Simulation summary

We ran GFN1-xTB (tight binding) on ordered Sn₀.₃Ge₀.₇ (R3m) (remark: without LO-TO splitting) and found that its highest optical phonon frequency at Γ is 244 cm^-1.
When Mo₄AlC₂As (P6̄m2) is calculated with DFT (PBEsol) (remark: without LO-TO splitting), the highest optical phonon frequency at Γ is 615 cm^-1.
When NS₂O (P1̄) (pressure: 8 GPa) is calculated with HSE06+D3(BJ) (remark: without LO-TO splitting), the highest optical phonon frequency at Γ is 1246 cm^-1.
When Rb₂NaCdF₆ (Fm3̄m) is calculated with r2SCAN meta-GGA (remark: without LO-TO splitting), the highest optical phonon frequency at Γ is 440 cm^-1.
We ran vdW-DF3-opt2 on BSi₂As (I4̄2d) (pressure: 3 GPa) (remark: without LO-TO splitting) and found that its highest optical phonon frequency at Γ is 755 cm^-1.
We ran WC on CsAg₂Br₃ (Immm) (using the CsAg₂Cl₃ cell parameters) (remark: without LO-TO splitting) and found that its highest optical phonon frequency at Γ is 198 cm^-1.
When GeSi₅C₆ (P3m1) is calculated with DFT (PBEsol) (remark: without LO-TO splitting), the highest optical phonon frequency at Γ is 922 cm^-1.
When C16 Zr₂Ni is calculated with r2SCAN meta-GGA (remark: without LO-TO splitting), the highest optical phonon frequency at Γ is 208 cm^-1.
When SrZn2Y (Fm-3m) is calculated with HSE06 hybrid DFT (remark: without LO-TO splitting), the highest optical phonon frequency at Γ is 145 cm^-1.
We ran PET-MAD-S 1.6 (machine-learned potential) on Y2Au2Ga (Cmmm) (remark: without LO-TO splitting) and found that its highest optical phonon frequency at Γ is 175 cm^-1.
When SnGe5N8 (F-43m) (+1.6% biaxial strain in the (001) plane) is calculated with r2SCAN meta-GGA (remark: without LO-TO splitting), the highest optical phonon frequency at Γ is 891 cm^-1.
In the lab, MgSiO3 (R-3) shows a highest zone-centre phonon of 802 cm⁻¹ (powder, 293 K, Raman spectroscopy). We ran rigid-ion Morse (force field) on high-pressure clinoenstatite (MgSiO₃) (C2/c) (remark: without LO-TO splitting) and found that its highest optical phonon frequency at Γ is 1007 cm^-1.
When MgHg₆Te₇ (R3m) (uniaxially strained by +0.8% along [0001]) is calculated with DFT (PBEsol) (remark: without LO-TO splitting), the highest optical phonon frequency at Γ is 251 cm^-1.
When Co3Si (P63/mmc) is calculated with PET-MAD-S 1.6 (machine-learned potential) (remark: without LO-TO splitting), the highest optical phonon frequency at Γ is 387 cm^-1.
We ran PET-MAD-S 1.6 (machine-learned potential) on ordered Zn₀.₅Hg₀.₅Se₀.₂₅Te₀.₇₅ (P3m1) (-0.8% (101̄0) biaxial strain) (remark: without LO-TO splitting) and found that its highest optical phonon frequency at Γ is 192 cm^-1.
When K2ZnTe2 (Ibam) is calculated with PET-OMAD-S (machine-learned potential) (remark: without LO-TO splitting), the highest optical phonon frequency at Γ is 190 cm^-1.
When MoNiCu₂ (P4mm) is calculated with PET-OMat-S (machine-learned potential) (remark: without LO-TO splitting), the highest optical phonon frequency at Γ is 255 cm^-1.
When ordered NbGa₀.₅Al₁.₅ (R3̄m) (using the Hf₂GaAl₃ cell parameters) is calculated with PET-MAD-S 1.6 (machine-learned potential) (remark: without LO-TO splitting), the highest optical phonon frequency at Γ is 493 cm^-1.
When Ag₂HgSnSTe₃ (Cm) is calculated with PET-OMAD-S (machine-learned potential) (remark: without LO-TO splitting), the highest optical phonon frequency at Γ is 294 cm^-1.
When SrAuSi (P6̄m2) is calculated with DFT (PBEsol) (remark: without LO-TO splitting), the highest optical phonon frequency at Γ is 291 cm^-1.
We ran DFT (PBEsol) on CoSb2-type IrN₂ (uniaxially strained by +2.4% along [010]) (remark: without LO-TO splitting) and found that its highest optical phonon frequency at Γ is 872 cm^-1.
We ran N12 on LaPdSi (P6₃/mmc) (remark: without LO-TO splitting) and found that its highest optical phonon frequency at Γ is 316 cm^-1.
We ran DFT (PBEsol) on KSrRhF6 (P312) (+1.5% biaxial strain in the (11-20) plane) (remark: without LO-TO splitting) and found that its highest optical phonon frequency at Γ is 518 cm^-1.
When Sr₂IrNiO₆ (I4/m) is calculated with r2SCAN meta-GGA (remark: without LO-TO splitting), the highest optical phonon frequency at Γ is 746 cm^-1.